Simulation summary

According to r2SCAN, of the electrons alone, at long wavelengths, rhombohedral LiDyTi₂O₆ (R3) has a refractive index of 2.285 and a birefringence Δn of 0.117.

According to HSE06 hybrid DFT, BaMg3TiN4 (I41/a) has a theoretical E_g (direct) of 3.73 eV.

According to HSE06 hybrid DFT, hexagonal LaZn₃P₃ (P6₃/mmc) has a theoretical E_g (direct) of 1.74 eV.

At the HSE06 hybrid DFT level, LiBeAs (Pnma) shows a theoretical electronic band gap of 1.64 eV.

According to r2SCAN+rVV10, cubic NaLi₂Sb (Fm-3m) has a theoretical density of 3.38 g cm⁻³, a decomposition energy ΔE_d (compound minus competing phases) of -15 meV/atom and a cohesive energy (E_coh) of 2.49 eV per atom.

At the r2SCAN+rVV10 level, triclinic Tl₂GeSe₃ (P-1) shows a theoretical E_g (direct) of 1.41 eV. Experiment gives it a band gap of 1.7 eV (triclinic).

According to r2SCAN meta-GGA, Sc2Hf2N2S3 (R-3m) (wavelength: 633, thickness: 10) has a colour coordinate b* of 25, a C*_ab of 25, a solar absorptivity of a planar surface of 60 %, a daylight transmittance at a film thickness of 10 nm of 65 %, a photon-energy span of the hyperbolic band of 0.92 eV and an absolute reflectance anisotropy between polarizations at 633 nm of 32 points.

At the r2SCAN+rVV10 level, rhombohedral CsNaTl₂Cl₆ (R3) shows an enthalpy of formation of -1.56 eV per atom.

According to r2SCAN+D4, rhombohedral ScSbO₃ (R-3) has an ε_s of 10.1.

At the HSE06 hybrid DFT level, rhombohedral ZnBeSi₂O₆ (R-3) shows a theoretical E_g (direct) of 6.18 eV.

According to r2SCAN meta-GGA, trigonal Zr₃AsSe₃ (P3m1) has a theoretical density of 5.98 g cm⁻³, a decomposition energy ΔE_d (compound minus competing phases) of 83 meV/atom, a cohesive energy (E_coh) of 5.36 eV per atom and a D(E_F) of 0.64 per eV per atom.

At the HSE06 hybrid DFT level, trigonal K₃Cl₂F₅ (P-3m1) shows a high-frequency dielectric constant of 1.95, a wavenumber of the lowest optical phonon at the Γ point of -5 cm-1 and a highest Γ-point phonon frequency including LO–TO splitting of 603 cm-1.

According to HSE06 hybrid DFT, Y4O5Cl2 (R-3m) has a theoretical E_g (direct) of 6.29 eV.

According to GGA-PBE, Zr₂AlC MAX phase (P6₃/mmc) (compare: mixture) has a PBE band gap of 0.00 eV.

At the r2SCAN, with a core hole level, hexagonal PaRhP (P-6m2) (element: Rh) shows an average Rh 3d5/2 binding energy (core-hole method) of 307.59 eV and a ΔE_B of Rh 3d5/2 (max − min over sites) of 0.00 eV.

At the RPBE level, NiAs-type IrTe (compare: mixture) shows a volume calculated with the RPBE functional of 21.06 Å^3/atom and a RPBE enthalpy of formation ΔH_f at 0 K of 0.133 eV per atom. Experimentally, it has a volume of 18.09 Å³/atom (diffraction).

At the r2SCAN+rVV10 level, ZnCl2 (Pna21) shows an enthalpy of formation of -1.42 eV per atom. As measured, it has a formation enthalpy of -1.434 eV per atom (at 298 K).

According to r2SCAN meta-GGA, SmCo2Be2 (C2/m) has a theoretical density of 6.89 g cm⁻³, a decomposition energy ΔE_d (compound minus competing phases) of 166 meV/atom and a D(E_F) of 0.44 per eV per atom.

At the r2SCAN+rVV10 level, cubic Cs₂RbAlCl₆ (Fm-3m) shows a theoretical E_g (direct) of 5.53 eV.

At the r2SCAN meta-GGA level, orthorhombic NaNbO₃ (Pnma) shows a cell volume per atom of 11.9 Å^3/atom. Experiment gives NaNbO3 (Pbcm) a volume of 11.88 Å³/atom (diffraction).

According to r2SCAN+rVV10, orthorhombic CsRbS (Pnma) has a net magnetization of 0.00 μ_B/atom.

At the r2SCAN meta-GGA level, orthorhombic TiPdP (Pnma) shows a root-mean-square band velocity at E_F of 2.40 10⁵ m/s.

According to r2SCAN+rVV10, orthorhombic TlIn₃AsP₃ (Pmm2) has a cell volume per atom of 26.5 Å^3/atom.

At the r2SCAN meta-GGA level, AlTaO4 (Pbcn) (temperature: 300) shows a phonon thermal conductivity κ_ph in the direction where it is highest, from the Boltzmann equation with r2SCAN at 300 K of 13.91 W/mK, an average lattice thermal conductivity κ_L at 300 K without isotope scattering (Boltzmann transport equation, r2SCAN) of 11.12 W/mK, a r2SCAN BTE 4ph share of heat-carrying phonon scattering at T = 300 K of 4 %, a thermal-conductivity-weighted median phonon mean free path at 300 K from r2SCAN BTE calculations of 44.1 nm, an aa component of the lattice thermal conductivity tensor at 300 K (BTE with r2SCAN force constants) of 13.91 W/mK and a lattice thermal conductivity along the b axis at 300 K (BTE, r2SCAN) of 6.80 W/mK. Measurements on AlTaO4 (C2/m) find a thermal conductivity of 3.9 W/(m K) (polycrystal, 94.5% dense, 298 K, laser flash with DSC heat capacity).

According to HSE06 hybrid DFT, monoclinic Ca₂GaGeN (P2₁/m) has a theoretical E_g (direct) of 1.29 eV.

At the r2SCAN+rVV10 level, orthorhombic AgCuSb₂S₄ (Pmn2₁) shows a theoretical E_g (direct) of 1.07 eV.

According to HSE06 hybrid DFT, tetragonal RaAc₂Sn₃O₁₀ (P4/mmm) has a theoretical electronic band gap of 3.57 eV.

According to r2SCAN with independent particles and HSE06's gap, where absorption reaches 1 per μm, trigonal Rb₂OTe (P31m) has a photon energy at which the absorption coefficient reaches 1 μm⁻¹ of 3.24 eV.

At the r2SCAN with spin-orbit coupling level, BaMgGe (P4/nmm) shows a signed inversion gap at the r2SCAN level (positive if normal, negative if inverted) of -0.47 eV.

At the r2SCAN meta-GGA level, hexagonal RbCaIrH₆ (P6₃mc) shows a theoretical E_g (direct) of 4.12 eV.

At the r2SCAN+rVV10 level, monoclinic BaPbCl₄ (P2₁/m) shows a cell volume per atom of 27.3 Å^3/atom.

At the G0W0 with the Bethe-Salpeter equation (from r2SCAN) level, AlSbO3 (R-3) (remark: estimated for the indirect exciton, with the direct one at 5.10 eV) shows a theoretical optical band gap (G0W0-BSE) of 4.27 eV.